Simulation summary

RbLiSe (P4/nmm); PBEsol on HSE06 bands + SOC; direction-averaged μe at 300 K: 81.92 cm²/(V s); electron mobility (⊥ c, 300 K): 82.04 cm²/(V s); electron mobility μe in the c direction at 300 K: 81.70 cm²/(V s)
SnGeSi4 (P3m1), at p = 2 GPa; PBEsol on HSE06 bands + SOC (remark: doubtful); direction-averaged μe at 300 K: 890.4 cm²/(V s); electron mobility (⊥ c, 300 K): 944.8 cm²/(V s); electron mobility μe in the c direction at 300 K: 781.5 cm²/(V s); orientation-averaged mobility of holes at 300 K: 2287 cm²/(V s); hole mobility in the ab plane at 300 K: 3156 cm²/(V s); 300 K hole mobility along the crystallographic c axis: 548.5 cm²/(V s)
InAl2As3 (P3m1); PBEsol on HSE06 bands + SOC; direction-averaged μe at 300 K: 3392 cm²/(V s); electron mobility (⊥ c, 300 K): 3388 cm²/(V s); electron mobility μe in the c direction at 300 K: 3401 cm²/(V s); orientation-averaged mobility of holes at 300 K: 279.4 cm²/(V s); hole mobility in the ab plane at 300 K: 397.5 cm²/(V s); 300 K hole mobility along the crystallographic c axis: 43.09 cm²/(V s)
YSc2InN4 (P4mm); PBEsol on HSE06 bands + SOC; direction-averaged μe at 300 K: 213.4 cm²/(V s); electron mobility (⊥ c, 300 K): 319.9 cm²/(V s); electron mobility μn (avg. in strained plane, T = 300 K): 319.9 cm²/(V s); orientation-averaged mobility of holes at 300 K: 117.2 cm²/(V s); hole mobility in the ab plane at 300 K: 170.2 cm²/(V s); mean in-plane hole mobility at 300 K (plane of strain): 170.2 cm²/(V s)
Sc2InGaN4 (P3m1), uniaxial strain ∥ [0001]: +1.6%; PBEsol on HSE06 bands + SOC; direction-averaged μe at 300 K: 510.5 cm²/(V s); electron mobility parallel to the applied stress at 300 K: 291.4 cm²/(V s); average electron mobility perpendicular to the stress at 300 K: 620.1 cm²/(V s); orientation-averaged mobility of holes at 300 K: 22.88 cm²/(V s); hole mobility along the stress direction at 300 K: 0.040 cm²/(V s); average μh normal to the stress axis at 300 K: 34.30 cm²/(V s)
Ga2SSe2 (Imm2), biaxial ε∥ = -1%, (001) plane; PBEsol on HSE06 bands + SOC; direction-averaged μe at 300 K: 369.2 cm²/(V s); electron mobility μn (avg. in strained plane, T = 300 K): 369.8 cm²/(V s); μe at 300 K (⊥ strained plane): 368.1 cm²/(V s); orientation-averaged mobility of holes at 300 K: 14.12 cm²/(V s); mean in-plane hole mobility at 300 K (plane of strain): 16.11 cm²/(V s); hole mobility μh normal to the plane of strain at 300 K: 10.13 cm²/(V s)
GaBP2 (R3m), biaxial ε∥ = +0.5%, (10-10) plane; PBEsol on HSE06 bands + SOC; direction-averaged μe at 300 K: 514.1 cm²/(V s); electron mobility μn (avg. in strained plane, T = 300 K): 566.5 cm²/(V s); μe at 300 K (⊥ strained plane): 409.3 cm²/(V s); orientation-averaged mobility of holes at 300 K: 612.1 cm²/(V s); mean in-plane hole mobility at 300 K (plane of strain): 377.6 cm²/(V s)
NaLiZnSe2 (P3m1); PBEsol on HSE06 bands + SOC; direction-averaged μe at 300 K: 241.8 cm²/(V s); electron mobility (⊥ c, 300 K): 264.9 cm²/(V s); electron mobility μe in the c direction at 300 K: 195.7 cm²/(V s)
4H-SiC; PBEsol on HSE06 bands + SOC; direction-averaged μe at 300 K: 1241 cm²/(V s); electron mobility (⊥ c, 300 K): 1170 cm²/(V s); electron mobility μe in the c direction at 300 K: 1383 cm²/(V s); orientation-averaged mobility of holes at 300 K: 126.8 cm²/(V s); hole mobility in the ab plane at 300 K: 128.4 cm²/(V s); 300 K hole mobility along the crystallographic c axis: 123.6 cm²/(V s) [measured: electron mobility 400 cm²/(V s) (4H, 1e+18 carriers per cm³, approximate value), electron mobility 1000 cm²/(V s) (4H, in the basal plane, 298 K, low doping), electron mobility 0.1 m²/(V s) (4H, along c), hole mobility 120 cm²/(V s) (4-layer polytype, 300 K, handbook's upper value for pure samples), hole mobility 120 cm²/(V s) (4H, in the basal plane, 298 K), hole mobility 115 cm²/(V s) (4H, along c, 298 K, light doping, 1e14 cm-3)]
Mg3ZnO4 (Pmmm), uniaxial strain ∥ [010]: -2%; PBEsol on HSE06 bands + SOC; direction-averaged μe at 300 K: 226.9 cm²/(V s); electron mobility parallel to the applied stress at 300 K: 237.1 cm²/(V s); average electron mobility perpendicular to the stress at 300 K: 221.8 cm²/(V s)
MgZnSe2 (P3m1); PBEsol on HSE06 bands + SOC; direction-averaged μe at 300 K: 433.7 cm²/(V s); electron mobility (⊥ c, 300 K): 453.1 cm²/(V s); electron mobility μe in the c direction at 300 K: 395.0 cm²/(V s); electron mobility parallel to the applied stress at 300 K: 395.0 cm²/(V s); average electron mobility perpendicular to the stress at 300 K: 453.1 cm²/(V s); orientation-averaged mobility of holes at 300 K: 32.22 cm²/(V s)
GaAl2N3 (P-3m1), uniaxial strain ∥ [11-20]: +1%; PBEsol on HSE06 bands + SOC; direction-averaged μe at 300 K: 529.2 cm²/(V s); electron mobility parallel to the applied stress at 300 K: 595.0 cm²/(V s); average electron mobility perpendicular to the stress at 300 K: 496.3 cm²/(V s); orientation-averaged mobility of holes at 300 K: 51.25 cm²/(V s); hole mobility along the stress direction at 300 K: 15.00 cm²/(V s); average μh normal to the stress axis at 300 K: 69.37 cm²/(V s)
Y2S2Te (P-3m1); PBEsol on HSE06 bands + SOC; direction-averaged μe at 300 K: 36.38 cm²/(V s); electron mobility (⊥ c, 300 K): 39.56 cm²/(V s); electron mobility μe in the c direction at 300 K: 30.04 cm²/(V s); orientation-averaged mobility of holes at 300 K: 55.78 cm²/(V s); hole mobility in the ab plane at 300 K: 55.29 cm²/(V s); 300 K hole mobility along the crystallographic c axis: 56.77 cm²/(V s)
SnSiO4 (Cmmm), biaxial ε∥ = +2%, (010) plane; PBEsol on HSE06 bands + SOC; direction-averaged μe at 300 K: 378.3 cm²/(V s); electron mobility μn (avg. in strained plane, T = 300 K): 399.9 cm²/(V s); μe at 300 K (⊥ strained plane): 335.3 cm²/(V s)
MgZnO2 (P4/nmm); PBEsol on HSE06 bands + SOC; direction-averaged μe at 300 K: 258.8 cm²/(V s); electron mobility (⊥ c, 300 K): 263.8 cm²/(V s); electron mobility μe in the c direction at 300 K: 249.0 cm²/(V s)
B4 ZnO, biaxial ε∥ = +1.6%, (10-10) plane; PBEsol on HSE06 bands + SOC; direction-averaged μe at 300 K: 370.2 cm²/(V s); electron mobility μn (avg. in strained plane, T = 300 K): 365.2 cm²/(V s); μe at 300 K (⊥ strained plane): 380.1 cm²/(V s) [measured: unstrained ZnO (adamantine, P63mc): electron mobility 200 cm²/(V s) (300 K, Hall mobility)]
B2NP (Pmn2_1), [100]–[010] shear strain: +3.6%; PBEsol on HSE06 bands + SOC; direction-averaged μe at 300 K: 140.1 cm²/(V s); orientation-averaged mobility of holes at 300 K: 617.2 cm²/(V s)
Ga3AlN4 (I-42m), uniaxial strain ∥ [001]: -3%; PBEsol on HSE06 bands + SOC; direction-averaged μe at 300 K: 1187 cm²/(V s); electron mobility parallel to the applied stress at 300 K: 1132 cm²/(V s); average electron mobility perpendicular to the stress at 300 K: 1214 cm²/(V s) [measured: Al0.25Ga0.75N (alloy, amorphous): electron mobility 63.1 cm²/(V s) (film, 4.6e+10 carriers per cm³, Hall mobility, undoped, pulsed laser deposited)]
InGaAl2N4 (P-42m); PBEsol on HSE06 bands + SOC; direction-averaged μe at 300 K: 1045 cm²/(V s); electron mobility (⊥ c, 300 K): 1078 cm²/(V s); electron mobility μe in the c direction at 300 K: 978.4 cm²/(V s); electron mobility μn (avg. in strained plane, T = 300 K): 1078 cm²/(V s); μe at 300 K (⊥ strained plane): 978.4 cm²/(V s); orientation-averaged mobility of holes at 300 K: 47.26 cm²/(V s)
MgGa2Se4 (I-42m); PBEsol on HSE06 bands + SOC; direction-averaged μe at 300 K: 490.1 cm²/(V s); electron mobility (⊥ c, 300 K): 503.1 cm²/(V s); electron mobility μe in the c direction at 300 K: 464.1 cm²/(V s); orientation-averaged mobility of holes at 300 K: 40.41 cm²/(V s); hole mobility in the ab plane at 300 K: 47.24 cm²/(V s); 300 K hole mobility along the crystallographic c axis: 26.75 cm²/(V s)
B3 AlP; PBEsol on HSE06 bands + SOC; direction-averaged μe at 300 K: 551.3 cm²/(V s); electron mobility μn (avg. in strained plane, T = 300 K): 551.3 cm²/(V s); μe at 300 K (⊥ strained plane): 551.3 cm²/(V s); orientation-averaged mobility of holes at 300 K: 103.4 cm²/(V s); mean in-plane hole mobility at 300 K (plane of strain): 103.4 cm²/(V s); hole mobility μh normal to the plane of strain at 300 K: 103.4 cm²/(V s) [measured: electron mobility 80 cm²/(V s) (zincblende, 300 K, intrinsic)]
Sr2PtSe (P4/mmm); PBEsol on HSE06 bands + SOC (remark: doubtful); direction-averaged μe at 300 K: 162.8 cm²/(V s); electron mobility (⊥ c, 300 K): 199.5 cm²/(V s); electron mobility μe in the c direction at 300 K: 89.47 cm²/(V s)
Zn3S2Te (P3m1); PBEsol on HSE06 bands + SOC; direction-averaged μe at 300 K: 456.4 cm²/(V s); electron mobility (⊥ c, 300 K): 445.1 cm²/(V s); electron mobility μe in the c direction at 300 K: 479.0 cm²/(V s); electron mobility μn (avg. in strained plane, T = 300 K): 445.1 cm²/(V s); μe at 300 K (⊥ strained plane): 479.0 cm²/(V s); orientation-averaged mobility of holes at 300 K: 105.7 cm²/(V s)
GaB2N2P (I-4m2); PBEsol on HSE06 bands + SOC; direction-averaged μe at 300 K: 196.7 cm²/(V s); electron mobility (⊥ c, 300 K): 286.8 cm²/(V s); electron mobility μe in the c direction at 300 K: 16.34 cm²/(V s); electron mobility μn (avg. in strained plane, T = 300 K): 151.6 cm²/(V s); μe at 300 K (⊥ strained plane): 286.8 cm²/(V s); orientation-averaged mobility of holes at 300 K: 196.2 cm²/(V s)